Calculated properties

Measurements on unstrained CSi (51-layer polytype, R3m) find a volume of 10.34 Å³/atom (diffraction). MACE-MPA-0+D3(BJ) (machine-learned potential) gives 51R-CSi (R3m, No. 160) (under uniaxial strain of +1.2% in the [0001] direction) a mean atomic volume of 10 Å^3/atom.
GGA-PBEsol gives Sr2HfSnS6 (P4mm) a mean atomic volume of 26 Å^3/atom.
PET-OMat-S (machine-learned potential) predicts that monoclinic AlBGaSb₃ (Cm, No. 8) has a mean atomic volume of 26 Å^3/atom.
GGA-PBEsol predicts that tetragonal Ge₄MoNi₂Zr (P4mm, No. 99) has a mean atomic volume of 15 Å^3/atom.
SevenNet-l3i5 (machine-learned potential) predicts that LiCo3C (Pm-3m) has a mean atomic volume of 10 Å^3/atom.
BEEF-vdW gives Ta5W (P-3m1) a mean atomic volume of 18 Å^3/atom.
rev-vdW-DF2 predicts that trigonal MoSe₂Te₂Ti (P3m1, No. 156) ((0001) in-plane biaxial strain of +1.6%) has a mean atomic volume of 24 Å^3/atom.
LDA predicts that hexagonal CHfIn₂ (P6₃/mmc, No. 194) has a mean atomic volume of 17 Å^3/atom.